Task: estimate the r2SCAN result for SnSe (space group Cmcm) ([100] axis strained uniaxially by -1.5%).
Answer: electron effective mass 0.22 m₀

Q: What does PW91 give for Li2NbTaO6 (space group R3)?
A: The harmonic mean of the directional hole effective masses is 1.797 m₀.

Q: What does WC give for HfVN2 (space group P4/mmm) (spin-unpolarized)?
A: The density of states within about 0.4 eV of the Fermi energy is 0.719 states/eV per atom.

Task: estimate the PET-MAD-S 1.6+D3(BJ) (machine-learned potential) result for gray selenium (Se) (+1% equibiaxial strain in (0001)) (remark: doubtful: it relaxed to a cell whose proportions differ from the given one's by over 8%).
Answer: atomic volume 28 Å³/atom
In the lab, unstrained Se (P3121) shows a volume of 26.10 Å³/atom (diffraction).

Task: estimate the WC result for ordered AlP0.6Sb0.4 (space group R3m).
Answer: harmonic mean of the directional hole effective masses 0.249 m₀

Task: estimate the HSE03 result for ordered Ge0.5Si0.5O2 (space group Cmmm) (-1% equibiaxial strain in (001)).
Answer: calculated electronic band gap 4.8 eV

Task: estimate the PW91 result for Sn4GeSeTe4 (space group R3m) (on the lattice of Pb4GeSeTe4).
Answer: electron effective mass 0.27 m₀

Q: What does PBEsol give for 4H-SiC (space group P63mc) (started as P63mc (form 1)) (remark: doubtful: it includes the strain energy of another functional's geometry)?
A: The formation enthalpy is -0.3 eV per atom.
In the lab, SiC (P63mc) shows a formation enthalpy of -66.6 kJ/mol (4H).